CuGa₂AsS₂ (I4̄m2, No. 119) by PET-MAD-S 1.6 (machine-learned potential) -> average volume per atom 20.1 Å^3/atom
SrGeH₆ (Fm3̄m, No. 225) by rev-vdW-DF2 -> average volume per atom 16.6 Å^3/atom
SrSbS₄ (P1̄, No. 2) by r2SCAN -> average volume per atom 25.9 Å^3/atom
Hf2Zr3N4 (P-3m1), +3% biaxial strain in the (0001) plane by SevenNet-l3i5 (machine-learned potential) -> average volume per atom 13.8 Å^3/atom
Ta₂MoS₅Se (Cm, No. 8) by r²SCAN+D3(BJ) -> average volume per atom 19.2 Å^3/atom
Ba₃ScMn₂O₉ (P3̄m1, No. 164) by r2SCAN (remark: not the ground state) -> average volume per atom 12.8 Å^3/atom
Ta5Zn3 (I4/mcm) by r2SCAN -> average volume per atom 16.4 Å^3/atom
CHN₅O₃ (Cc, No. 9) by rVV10 -> average volume per atom 10.9 Å^3/atom [measured: volume 11.22 Å³/atom (173 K, diffraction)]
Hf₂Se (P6₃/mmc, No. 194) by r²SCAN+SOC -> average volume per atom 20.8 Å^3/atom
Ti4CuNi (P4/mmm), at 8 GPa by HSE06 -> average volume per atom 14.1 Å^3/atom
Al3AsS3 (Cm) by r2SCAN -> average volume per atom 22.4 Å^3/atom
Ba₃Ag₂P₄ (C2/m, No. 12) by rev-vdW-DF2 -> average volume per atom 25.7 Å^3/atom